Ti2FeCoSb2 (I-42d), (110) surface, 6.2 Å film / DFT (PBEsol) / density of states within about 0.2 eV of the Fermi level 0.813 states/eV per atom / spin polarisation near the Fermi level -29.26 % / largest spin moment on one atom 1.589 μB
Ta$_3$HfC$_2$ (P6$_3$/mmc), neutral hydrogen interstitial (H$_{\mathrm{i}}$), 48-atom cell, from the pure elements / HSE06 hybrid DFT (remark: doubtful: it includes the strain energy of another functional's geometry) / formation energy -0.86 eV
Pb2CGe (R3m), (11-20) surface, 4.0 Å film / PBEsol+D3(BJ) / ionization energy 4.48 eV
Y$_5$Sb$_3$ (P6$_3$/mcm) / OFR2 / density of states within about 0.4 eV of the Fermi level 0.770 states/eV per atom
LiVN2 (I-42d), Ti substituting for V, 1 in 10 / HSE06 hybrid DFT / net spin moment of the cell 1 μB / largest spin moment on one atom 0.082 μB
NiPd$_3$Se$_8$ (C2/m), 2D sheet, 1 layer / HSE06+BSE / binding energy of the lowest direct exciton 0.318 eV / energy of the lowest bright exciton 1.028 eV
Na2Te3Mo3O16 (C2), neutral Li interstitial, 24-atom cell / r²SCAN+rVV10 / calculated widest gap near the Fermi level 1.964 eV / calculated gap between filled and empty levels 0.547 eV; vs observed: undoped Na2Te3Mo3O16 (C2): band gap 2.95 eV
SnCu$_2$Te$_3$ (Imm2), lead replacing copper (Pb$_{\mathrm{Cu}}$), 1 in 10 / DFT (PBEsol) (remark: doubtful: it relaxed to a cell whose proportions differ from the given one's by over 8%) / density of states within about 0.4 eV of the Fermi level 0.322 states/eV per atom
anatase TiO2 (I41/amd), Ru substituting for Ti, 1 in 10 / HSE06 hybrid DFT / calculated gap between filled and empty levels 2.139 eV / net spin moment of the cell 2 μB / largest spin moment on one atom 1.166 μB
PdZrSc$_2$ (P4/mmm), (110) surface plane, 11.6 Å film / DFT (PBEsol) / surface energy 1.39 J/m²
WCr (P4/nmm), (001) surface, 6.0 Å film / DFT (PBEsol) / density of states within about 0.2 eV of the Fermi level 1.321 states/eV per atom
Cs2SiF2Br2Cl2 (Fmmm) / r2SCAN meta-GGA / volume 30.0 Å³ per atom
Hf2Ti4In3 (C2/m), (100) surface, 20.7 Å film / r2SCAN meta-GGA / surface energy 1.75 J/m²
VTi$_3$C$_2$Sb$_2$ (P3m1) / PET-OMAD-S (machine-learned potential) / lowest optical phonon at the zone centre (negative if imaginary) 83.78 cm⁻¹
Mg2MoInO6 (R3), Li substituting for Mg (site 1 of 2), 1 in 8 / HSE06 hybrid DFT / calculated widest gap near the Fermi level 1.968 eV / calculated gap between filled and empty levels 1.640 eV / net spin moment of the cell 3 μB / largest spin moment on one atom 0.549 μB
Sn$_2$Ag$_5$Pd (P3m1), (11-20) surface plane, 4.6 Å film / HSE06 hybrid DFT / work function 4.34 eV